Simulation summary

[PBEsol] MnCo (space group Pnma): density of states within about 0.2 eV of the Fermi energy = 1.089 states/eV per atom
[PBEsol] CrF6Pt (space group P-1): K0 = 43 GPa
[r2SCAN] rambergite (manganese monosulfide), parallel spins: largest on-site spin moment = 4.310 μB; vs experiment: MnS (wurtzite, P63mc): ordered moment 5 μB (for Mn)
[r2SCAN] ZrSe3 (zirconium triselenide), 2D slab, isotropic in-plane strain of +1.2%: strain-induced change in total energy = 2.451 meV/atom, mean normal membrane stress (tension positive) = 1.308 N/m
[BLYP+D3] GaGeSbSe (space group P3m1) (remark: doubtful: it relaxed to a cell whose proportions differ from the given one's by over 8%): Hill-averaged shear modulus GH = 18.64 GPa, modulus of elasticity (Hill average) = 47.02 GPa, elastic stiffness coefficient c11 = 82.27 GPa, elastic stiffness coefficient c12 = 21.47 GPa, elastic stiffness coefficient c13 = 20.00 GPa
[GW (G0W0@r2SCAN)] Cd3Mg2SeTe4 (space group Cm): theoretical Eg (direct) = 2.342 eV
[LDA] C6H6In2F2O4 (space group P-1) (remark: doubtful): directionally averaged hole effective mass (harmonic mean) = 3.896 m_0
[HSE06+D3] CO2 (carbon dioxide) (space group P42/mnm), at a pressure of 4 GPa: average volume per atom = 11.8 Å^3/atom; vs experiment: CO2 (Pa-3) at ambient pressure: volume 14.82 Å³/atom (150 K, diffraction)
[r2SCAN] Sc3Sn3Si2 (space group P-62m), +1.8% shear strain between [1-100] and [11-20]: theoretical energy gap = 0.00 eV
[PET-OMat-S+D3(BJ) (machine-learned potential)] Na4Y2ScInS8 (space group C2/m), +3% biaxial strain in the (100) plane: average volume per atom = 22.0 Å^3/atom
[HSE06] LiYO2 (space group P4/nmm): theoretical energy gap = 2.97 eV
[LDA (VWN)] alpha-lead monoxide (space group P4/nmm): theoretical energy gap = 1.19 eV; vs experiment: band gap 1.92 eV (α-PbO litharge, tetragonal)
[AM05] AlGaIn2S4 (space group P1): CBM effective mass = 0.22 m_0
[r2SCAN+D3(BJ)] C3H9ClSi (space group P21/m): CBM effective mass = 0.54 m_0
[LDA] Al4CoFe3 (space group P4/mmm), at a pressure of 8 GPa: total magnetic moment per atom = 0.22 μ_B/atom
[N12] CmPt2 (space group Fd-3m), at a pressure of 12 GPa: total magnetic moment per atom = 2.29 μ_B/atom
[optPBE-vdW] Fe2La4OsRhSi8 (space group Cm), +1% (001) biaxial strain: average volume per atom = 19.2 Å^3/atom
[rev-vdW-DF2] Cl3OSb (space group C2/m): average volume per atom = 23.0 Å^3/atom
[r2SCAN-L] Al3Ir2PdZr3 (space group P-62m): formation energy = -0.90 eV per atom
[r2SCAN+D3(BJ)] TaW3S4Se4 (space group Imm2): average volume per atom = 19.6 Å^3/atom
[optB88-vdW] Cu4HfMg (space group F-43m): density of states within about 0.2 eV of the Fermi energy = 0.374 states/eV per atom
[MS-PBEl] F2H4MnO2 (space group C2/m): largest on-site spin moment = 4.618 μB, median photon energy hν for optical transitions = 13.97 eV
[SevenNet-0 (machine-learned potential)] VW8 (space group I4/mmm): formation energy = -0.08 eV per atom
[LDA] Cd2Hg2SeTe3 (space group Cm) (remark: doubtful: it includes the strain energy of another functional's geometry): energy relative to the Amm2 ordering = -0.536 meV/atom
[LDA] C10H10Br2O2 (space group Cc), at a pressure of 2 GPa: average volume per atom = 9.1 Å^3/atom; vs experiment: C10H10Br2O2 (Cc) at ambient pressure: volume 11.84 Å³/atom (295 K, diffraction)
[HSE06@PBE] RbNaTa2O6 (space group Amm2), on the lattice of KNaTa2O6: theoretical energy gap = 3.96 eV
[PBEsol] Al6Co2IrRh2Ru (space group Pmm2): density of states within about 0.4 eV of the Fermi energy = 0.305 states/eV per atom
[r2SCAN+rVV10] Pb7Se4SnTe4 (space group Pm), -1.6% (010) biaxial strain: longest Sn–neighbour distance in the first coordination sphere = 3.223 angstrom, out-of-plane strain normal to (010) = 1.131 %
[rev-vdW-DF2] Ga3InSe4 (space group R3m): average volume per atom = 26.2 Å^3/atom
[PBEsol] AuBiInNi3 (space group P-6m2): theoretical energy gap = 0.00 eV
[r2SCAN] Co2GeRu2Si (space group P4mm): total magnetic moment per atom = 0.77 μ_B/atom
[r2SCAN+rVV10] C4MnNS5 (space group C2/c), at 2 GPa: directionally averaged hole effective mass (harmonic mean) = 1.299 m_0